Simulation summary

Calculations on YCu4Al8 (space group I4/mmm) (-1.5% biaxial strain in the (001) plane) with PBEsol yield a N(E) within ~0.4 eV of E<sub>F</sub> of 0.259 states/eV per atom, a strain-induced change in total energy of 5.170 meV/atom and a mean in-plane normal stress in the tension-positive convention of -3.709 GPa.
Calculations on Sr3Ti2SnO9 (space group P4/mmm) with PBE0 yield a calculated direct band gap of 4.351 eV.
With PBE+U, we obtain for Gd<sub>3</sub>Fe<sub>11</sub>Si<sub>4</sub> (space group P6/mmm) a ΔE<sub>f</sub> of -0.3 eV per atom.
With PBE, we obtain for Al<sub>2</sub>PAs (space group R3m) a lowest q = 0 optical phonon frequency ν<sub>opt</sub> (minus sign if imaginary) of 90.16 cm^-1, a one-third of the trace of the high-frequency dielectric tensor of 8.787, a directionally averaged long-wavelength refractive index of 2.964 and a birefringence (n<sub>e</sub> − n<sub>o</sub>) of 0.000.
Calculations on ordered Ba0.5Sr0.5HfO3 (space group P4/mmm) with PBE (remark: doubtful: it includes the strain energy of another functional's geometry) yield a ΔE<sub>f</sub> of -3.4 eV per atom.
Calculations on MgTe3 (space group P-421m) with r²SCAN yield a calculated direct band gap of 0.981 eV.
Calculations on In<sub>3</sub>Ga<sub>2</sub>AlN<sub>6</sub> (space group Cm) with HSEsol yield a calculated bandgap of 1.6 eV.
With PBEsol, we obtain for Fe<sub>3</sub>N (space group P6<sub>3</sub>22) a N(E) within ~0.2 eV of E<sub>F</sub> of 0.865 states/eV per atom, a spin polarization around the Fermi energy of -34.90 % and a largest single-site spin moment (m<sub>max</sub>) of 1.948 μ_B. In the lab, it shows an ordered moment of 2.2 μB (powder, for Fe, 4.2 K, time-of-flight neutron diffraction).
Calculations on PtNiAl<sub>2</sub> (space group Pmn2<sub>1</sub>) (-4.5% strain along [010], no Poisson relaxation) with PBE yield a N(E) within ~0.2 eV of E<sub>F</sub> of 0.337 states/eV per atom, a strain-induced change in total energy of 15.53 meV/atom and a σ (uniaxial, tension positive) of -7.452 GPa.
Calculations on Mo2Fe2N (space group P4/mmm) with PBEsol yield a mean atomic volume of 11 Å³ per atom.
Calculations on Sr<sub>3</sub>Fe<sub>2</sub>O<sub>5</sub>Br<sub>2</sub> (space group I4/mmm) with LDA yield a N(E) within ~0.4 eV of E<sub>F</sub> of 0.404 states/eV per atom, a spin polarization around the Fermi energy of -31.53 % and a largest single-site spin moment (m<sub>max</sub>) of 2.857 μ_B. Experiment gives Sr3Fe2O5Br2 (I4/mmm) an ordered moment of 4.08 μB (for Fe, 4 K, neutron powder diffraction).
Calculations on MgLu<sub>2</sub>O<sub>4</sub> (space group I4/mmm) (external pressure of 4.5 GPa) with PBE yield a calculated direct band gap of 3.408 eV.
With rigid-ion Morse (force field), we obtain for Mg2SiO4 (space group Pbam) (at 7.5 GPa) a mean atomic volume of 9 Å³ per atom. As measured, Mg2SiO4 (Pnma) at ambient pressure has a volume of 10.37 Å³/atom (295 K, diffraction).
Calculations on Mg<sub>2</sub>GeHfO<sub>6</sub> (space group R3) with r²SCAN yield a ΔE<sub>f</sub> of -2.8 eV per atom.
Calculations on rutile WO<sub>2</sub> (space group P4<sub>2</sub>/mnm) with PBEsol (remark: doubtful) yield a unit cell dimension a of 4.954 Å and a mean distance between the tungsten site and the 6 closest atoms of 2.013 Å.
Calculations on HfTi<sub>2</sub>VO<sub>8</sub> (space group Cm) (under biaxial strain of -3% in the (001) plane) with PBE yield a largest single-site spin moment (m<sub>max</sub>) of 0.908 μ_B and a mean in-plane normal stress in the tension-positive convention of -9.156 GPa.
Calculations on ScNbO<sub>4</sub> (space group Pmn2<sub>1</sub>) (fixed YNbO<sub>4</sub> cell) with PBEsol (remark: doubtful) yield a m<sub>h</sub>* (harmonic average over directions) of 2.207 m_e.
Calculations on KMgBi (space group P4/nmm) with LDA yield a mean atomic volume of 32 Å³ per atom.
Calculations on CrMoN2 (space group P-3m1) (+2.25% uniaxial strain along [1-100]) with r²SCAN yield a N(E) within ~0.2 eV of E<sub>F</sub> of 0.643 states/eV per atom and an average v<sub>F</sub> of 4.492 10⁵ m/s.
Calculations on Ca2GeO4 (space group P-3m1) with MACE-MPA-0 (machine-learned potential) yield a mean atomic volume of 14 Å³ per atom. Experimentally, Ca2GeO4 (Pnma) has a volume of 14.46 Å³/atom (295 K, diffraction).
Calculations on Sr<sub>2</sub>RuNbO<sub>6</sub> (space group P4/mmm) (under biaxial strain of -1.6% in the (110) plane) with SevenNet-0 (machine-learned potential) yield a strain-induced change in total energy of 5.486 meV/atom and a mean in-plane normal stress in the tension-positive convention of -4.274 GPa.
Calculations on AgLu<sub>2</sub>Ge<sub>2</sub> (space group P4/mbm) with PBE yield a ρ<sub>calc</sub> of 9.652 g/cm^3, an average nearest-neighbor distance of 2.723 Å, a unit cell dimension a of 7.043 Å, a lattice constant c of 4.184 Å and a mean distance between the lutetium site and the 15 closest atoms of 3.287 Å.
With r²SCAN, we obtain for W<sub>2</sub>C (space group P-31m) (under biaxial strain of +3% in the (0001) plane) a mean atomic volume of 13 Å³ per atom.
With LDA, we obtain for GaAlN<sub>2</sub> (space group R3m) (under biaxial strain of +2% in the (0001) plane) a lowest q = 0 optical phonon frequency ν<sub>opt</sub> (minus sign if imaginary) of 182.7 cm^-1.